NaCu3O2 (R-3m) by PBEsol (remark: without LO-TO splitting) → highest optical phonon frequency at Γ 664 cm⁻¹
PdCo3GeSi3 (R3), under biaxial strain of +2% in the (0001) plane, other dimensions fixed by PBE → calculated band gap Eg 0.00 eV
Ta2AsP (P-6m2), ε_[11-20] = +3%, uniaxial by LDA (VWN) → calculated band gap Eg 0.00 eV
ScNbS3 (R-3) by PET-OMAD-S (machine-learned potential) → volume 19.2 Å3/atom
MgZrOs2C4 (P4mm) by LAK → D(E) averaged from about 0.2 eV below to about 0.2 eV above EF 0.490 states/eV per atom
SiGe (Amm2), -1.2% isotropic strain within the (100) plane by PBE → effective mass of electrons 0.17 m_0
HfTi2N2O (I4mm), -1.5% isotropic strain within the (001) plane by LDA → D(E) averaged from about 0.2 eV below to about 0.2 eV above EF 0.429 states/eV per atom, ΔE vs. the undeformed cell 10.42 meV per atom, ⟨σ∥⟩ (tension positive) -11.09 GPa
RbGaCuN2 (P-4m2) by LDA → volume 16.5 Å3/atom
Ba3SrSn4O12 (Pmm2) by PBEsol → distance from strontium to the furthest atom in its first coordination sphere 3.225 Å
cubic BaZrO3 (Pm-3m), started as Amm2 by r²SCAN → volume 14.9 Å3/atom [lab value: volume = 14.73 Å³/atom (diffraction)]
HfSnO4 (Cmmm), cell parameters taken from GeSnO4 by PBEsol → mean NN distance 1.974 Å, ⟨d⟩ from the Hf site to its 6 NNs 1.993 Å
rhombohedral BaTiO3 (R3m) by HSE03 → calculated band gap Eg 3.81 eV [lab value: BaTiO3 (tetragonal, P4mm): band gap = 3.3 eV]
AgLaTa2O7 (P4/mmm) by PBEsol → ρ 7.500 g/cm³, mean NN distance 2.097 Å, a-axis lattice constant 3.820 Å, unit-cell parameter c 10.94 Å, ⟨d⟩ from the Ag site to its 8 NNs 3.019 Å
RuCuAl4 (P4/mmm), -1.5% isotropic strain within the (110) plane by PBEsol → volume 16.2 Å3/atom
Ru2Co2NiSi10 (R3m) by MACE-MPA-0 (machine-learned potential) → volume 13.9 Å3/atom
NaEuHfWO6 (F-43m) by r²SCAN → calculated band gap Eg 0.00 eV
Rb2MgZnF6 (P4/mmm), +0.75% biaxial strain in the (001) plane by HSE06@PBE → calculated lowest direct bandgap 8.157 eV
GeFCl (P4/nmm) by GLLB-SC → mh* (harmonic average over directions) 0.868 m_0
Ca4SnPbO8 (P2/m), -3% isotropic strain within the (100) plane by PBE → ΔE vs. the undeformed cell 19.47 meV per atom, ⟨σ∥⟩ (tension positive) -7.529 GPa
Sr (Fm-3m) by PET-OMat-S (machine-learned potential) → Voigt–Reuss–Hill shear modulus 5.53 GPa, VRH Young's modulus 14.31 GPa, elastic constant C11 14.27 GPa, elastic constant C12 10.18 GPa, elastic constant C44 10.48 GPa, Poisson's ratio (Hill) 0.293 [lab value: shear modulus = 6.03 GPa (α (A1), 298 K), Young's modulus = 15.7 GPa (α (A1), 298 K), C11 = 17 GPa (from measured phonon spectra), C12 = 12.04 GPa (from measured phonon spectra), C44 = 9.9 GPa (from measured phonon spectra), Poisson's ratio = 0.28 (α (A1), 298 K)]
zinc-blende GeC, ε_[111] = +2.4%, uniaxial by GFN1-xTB (tight binding) → lowest Γ-point phonon frequency excluding acoustic modes (imaginary reported as negative) 563.6 cm⁻¹
Ir2Co3 (Immm), -2.25% isotropic strain within the (001) plane by PBE → volume 12.2 Å3/atom
GaAlNP (Cm) by LDA (remark: doubtful: it includes the strain energy of another functional's geometry) → enthalpy of formation -0.67 eV per atom
WMoSe4 (P-6m2) by PBE0@PBE → calculated lowest direct bandgap 2.611 eV [lab value: WMoSe4 (alloy, P63/mmc): smallest direct gap = 1.56 eV (optical absorption at room temperature)]
GeSiO4 (I-4), -1.2% isotropic strain within the (110) plane by PET-OMat-S (machine-learned potential) → ΔE vs. the undeformed cell 1.134 meV per atom, ⟨σ∥⟩ (tension positive) -0.920 GPa
Tl3NbSe4 (I-43m), cell parameters taken from Tl3VSe4 by PBE → lowest Γ-point phonon frequency excluding acoustic modes (imaginary reported as negative) 30.71 cm⁻¹, average high-frequency dielectric constant 8.261, long-wavelength refractive index n∞ averaged over polarisation directions 2.874, optical birefringence (extraordinary minus ordinary) 0.000
Na2BaMgPNO8 (P3), ε_[11-20] = +3.6%, uniaxial by PBE0@PBE → calculated band gap Eg 7.04 eV
TiO2 (C2/c) by GFN1-xTB (tight binding) (remark: doubtful: it relaxed to a cell whose proportions differ from the given one's by over 8%) → volume 13.7 Å3/atom [lab value: TiO2 (P42/mnm): volume = 10.41 Å³/atom (diffraction)]
Cu by PBEsol → volume 11.3 Å3/atom [lab value: volume = 11.81 Å³/atom (diffraction)]
GeSi7C8 (P3m1), ε_[0001] = -1%, uniaxial by PET-OMAD-S+D3(BJ) (machine-learned potential) → volume 10.3 Å3/atom
SbBN2 (R3m) by PET-OMat-S (machine-learned potential) → enthalpy of formation 0.35 eV per atom
AuYO2 (P3m1) by PBE → D(E) averaged from about 0.2 eV below to about 0.2 eV above EF 0.268 states/eV per atom, ⟨vF⟩ 3.746 10⁵ m/s